Computed values

YCo2Ge2 in I4/mmm, (001) plane strained biaxially by +1.5%; DFT (r2SCAN); D(E) averaged from about 0.2 eV below to about 0.2 eV above EF 0.641 states/eV per atom; strain energy 5.209 meV atom⁻¹; mean in-plane stress (negative in compression) 3.284 GPa
MoP in P-6m2, -2% biaxial strain in the (11-20) plane; hybrid DFT (HSE06); D(E) averaged from about 0.2 eV below to about 0.2 eV above EF 0.294 states/eV per atom; mean carrier speed at the Fermi energy 7.750 10⁵ m/s; strain energy 19.49 meV atom⁻¹; mean in-plane stress (negative in compression) -11.17 GPa
Ti3MoSi2 in P4/mmm; DFT-PBEsol; D(E) averaged from about 0.2 eV below to about 0.2 eV above EF 0.708 states/eV per atom; ħω_p (directional average) 2.814 eV; unscreened plasma energy in the basal plane 2.609 eV; ωp ∥ c 3.185 eV; ρ0λ averaged over transport directions 18.36 10⁻¹⁶ Ω m²; (ρλ)_ab 20.45 10⁻¹⁶ Ω m²
Pt3Cd in Pm-3m; DFT-PBEsol; D(E) averaged from about 0.2 eV below to about 0.2 eV above EF 0.905 states/eV per atom; mean carrier speed at the Fermi energy 4.369 10⁵ m/s
FrAgF5 in C2/m; r²SCAN+SOC; D(E) averaged from about 0.2 eV below to about 0.2 eV above EF 0.074 states/eV per atom
CrMn2Ni in Fm-3m; PBEsol+SOC (remark: doubtful); D(E) averaged from about 0.2 eV below to about 0.2 eV above EF 1.115 states/eV per atom; highest spin moment of any atom 2.412 μ_B; magnitude of the largest atomic orbital magnetic moment 0.040 μ_B
MoTi3N4 in Pmmm; MS-PBEl; D(E) averaged from about 0.2 eV below to about 0.2 eV above EF 0.486 states/eV per atom
IrPdCuGa in F-43m, (001) biaxial strain, ε∥ = +2%, ε⊥ = 0; DFT (r2SCAN); D(E) averaged from about 0.2 eV below to about 0.2 eV above EF 0.350 states/eV per atom; mean carrier speed at the Fermi energy 5.753 10⁵ m/s; strain energy 14.30 meV atom⁻¹; mean in-plane stress (negative in compression) 8.113 GPa
NbVAu2 in P4/mmm, (110) plane strained biaxially by -0.75%; DFT-PBEsol; D(E) averaged from about 0.2 eV below to about 0.2 eV above EF 1.101 states/eV per atom; mean carrier speed at the Fermi energy 3.511 10⁵ m/s; strain energy 1.894 meV atom⁻¹; mean in-plane stress (negative in compression) -2.224 GPa
WSn2 in I4/mcm; DFT-PBEsol; D(E) averaged from about 0.2 eV below to about 0.2 eV above EF 0.464 states/eV per atom; GH 86.83 GPa; Young's modulus (Voigt–Reuss–Hill average) 215.7 GPa; elastic tensor component C11 256.7 GPa; elastic tensor component C12 65.05 GPa; elastic tensor component C13 78.59 GPa
NbVN in P31m; hybrid DFT (HSE06); D(E) averaged from about 0.2 eV below to about 0.2 eV above EF 0.316 states/eV per atom
Ca3AlO in Pm-3m, ε_[110] = -0.5%, uniaxial; DFT-PBEsol; D(E) averaged from about 0.2 eV below to about 0.2 eV above EF 0.714 states/eV per atom
Ge3Sn in R3m; hybrid DFT (HSE06); D(E) averaged from about 0.2 eV below to about 0.2 eV above EF 0.017 states/eV per atom
CeScSi in I4/mmm, (001) plane strained biaxially by -2%; hybrid DFT (HSE06); D(E) averaged from about 0.2 eV below to about 0.2 eV above EF 0.314 states/eV per atom; spin polarisation of the electronic states near the Fermi level 46.65 %; highest spin moment of any atom 1.234 μ_B [experimental value: unstrained CeScSi (P-1): ordered moment 1.51 μB (for Ce, 1.5 K, neutron powder diffraction)]
SrPd4Ag in F-43m; BLYP; D(E) averaged from about 0.2 eV below to about 0.2 eV above EF 0.730 states/eV per atom
NbPd2Al in P4/mmm, external pressure of 8 GPa; HISS; D(E) averaged from about 0.2 eV below to about 0.2 eV above EF 0.426 states/eV per atom; mean carrier speed at the Fermi energy 6.167 10⁵ m/s
Sr2MgAu in Amm2; LDA+SOC; D(E) averaged from about 0.2 eV below to about 0.2 eV above EF 0.633 states/eV per atom; mean carrier speed at the Fermi energy 4.060 10⁵ m/s
TaNbW2C2 in Pm; OFR2; D(E) averaged from about 0.2 eV below to about 0.2 eV above EF 0.396 states/eV per atom
Au2Si in Cmc21; sX-LDA; D(E) averaged from about 0.2 eV below to about 0.2 eV above EF 0.117 states/eV per atom
L12 tantalum trialuminide; GW (G0W0@PBE); D(E) averaged from about 0.2 eV below to about 0.2 eV above EF 0.519 states/eV per atom; mean carrier speed at the Fermi energy 5.980 10⁵ m/s
Ni2Zn2Ge in P-3m1; LAK (remark: doubtful: the average over energy may be far from the value at the Fermi level itself, and can even change the other way); D(E) averaged from about 0.2 eV below to about 0.2 eV above EF 0.417 states/eV per atom
SrCa2LiN in P4/mmm; DFT (r2SCAN); D(E) averaged from about 0.2 eV below to about 0.2 eV above EF 0.672 states/eV per atom; ħω_p (directional average) 3.492 eV; unscreened plasma energy in the basal plane 3.401 eV; ωp ∥ c 3.667 eV; ρ0λ averaged over transport directions 17.81 10⁻¹⁶ Ω m²; (ρλ)_ab 18.98 10⁻¹⁶ Ω m²
SrCaAg2 in P4/mmm; TPSS; D(E) averaged from about 0.2 eV below to about 0.2 eV above EF 0.763 states/eV per atom
HfV3N4 in Pmm2, using the HfNb3N4 cell parameters; DFT (LDA); D(E) averaged from about 0.2 eV below to about 0.2 eV above EF 0.643 states/eV per atom; highest spin moment of any atom 0.000 μ_B
RuIrGeSi in P4mm; DFT-PBEsol; D(E) averaged from about 0.2 eV below to about 0.2 eV above EF 0.484 states/eV per atom; mean carrier speed at the Fermi energy 4.874 10⁵ m/s; GH 62.71 GPa; Young's modulus (Voigt–Reuss–Hill average) 173.2 GPa; elastic tensor component C11 411.2 GPa; elastic tensor component C12 129.5 GPa
titanium triselenide in P21/m, [010]–[100] shear strain: +2.4%; TM; D(E) averaged from about 0.2 eV below to about 0.2 eV above EF 0.098 states/eV per atom
Mg2AuAg in P4/mmm; r²SCAN+rVV10; D(E) averaged from about 0.2 eV below to about 0.2 eV above EF 0.263 states/eV per atom; mean carrier speed at the Fermi energy 12.49 10⁵ m/s
YPdSi2 in R-3m, using the YPdGe2 cell parameters; HSEsol; D(E) averaged from about 0.2 eV below to about 0.2 eV above EF 0.304 states/eV per atom; mean carrier speed at the Fermi energy 7.053 10⁵ m/s
Mg2LaZn3 in P6/mmm; DFT (r2SCAN); D(E) averaged from about 0.2 eV below to about 0.2 eV above EF 0.409 states/eV per atom; ħω_p (directional average) 4.315 eV; unscreened plasma energy in the basal plane 4.044 eV; ωp ∥ c 4.812 eV; ρ0λ averaged over transport directions 16.45 10⁻¹⁶ Ω m²; (ρλ)_ab 18.96 10⁻¹⁶ Ω m²
BaHf2As2 in I4/mmm; DFT (LDA); D(E) averaged from about 0.2 eV below to about 0.2 eV above EF 0.779 states/eV per atom
TaZnGaGe in I-4m2; DFT-PBEsol; D(E) averaged from about 0.2 eV below to about 0.2 eV above EF 0.393 states/eV per atom; mean carrier speed at the Fermi energy 4.470 10⁵ m/s; GH 76.47 GPa; Young's modulus (Voigt–Reuss–Hill average) 194.6 GPa; elastic tensor component C11 237.0 GPa; elastic tensor component C12 145.2 GPa
Mg2IrCu3 in R-3m; hybrid DFT (HSE06); D(E) averaged from about 0.2 eV below to about 0.2 eV above EF 0.330 states/eV per atom